DFT results

| Compound | Symmetry | System | Theory | Remark | Result | measured |
|---|---|---|---|---|---|---|
| MgCdSe2 | R-3m | - | PET-MAD-S 1.6 (machine-learned potential) | - | second-order elastic constant C44 33.81 GPa | - |
| tetragonal TiPbO3 | P4mm | -1% biaxial strain in the (110) plane | optB88-vdW | - | direction-averaged hole mass mh (harmonic mean) 0.498 m0; E(ε) − E(0) 1.818 meV per atom; mean in-plane stress σ∥ (positive = tensile) -1.987 GPa | - |
| V3Ti4N7 | C2/m | - | PET-OMAD-S (machine-learned potential) | - | volume 8.9 Å3/atom | - |
| Ga3Al5Au4 | P-42m | P-42m order with 58% unlike pairs | MACE-MPA-0 (machine-learned potential) | without LO-TO splitting | highest optical phonon frequency at Γ 285 cm⁻¹ | - |
| t-HfO2 | - | -1.6% uniaxial strain along [100] | PBEsol | - | volume 10.9 Å3/atom | unstrained HfO2 (P21/c): volume = 11.53 Å³/atom (diffraction) |
| RhTe2 | Pnnm | +1% uniaxial strain along [010], other dimensions held | PBE | - | calculated band gap 0.00 eV | unstrained RhTe2 (pyrite type, Pa-3): band gap = 0 eV (a metal, no gap) |
| Ga2Hg2Se3Te | P3m1 | - | PET-MAD-S 1.6 (machine-learned potential) | doubtful: it includes the strain energy of another functional's geometry | ΔHf -0.17 eV atom⁻¹ | - |
| Ti2ZrHfS8 | P3m1 | +4.5% biaxial strain in the (0001) plane | PBE+D3(BJ) | doubtful: the gap is so narrow that the bands may be crossed or inverted | calculated minimum vertical band gap 0.055 eV | - |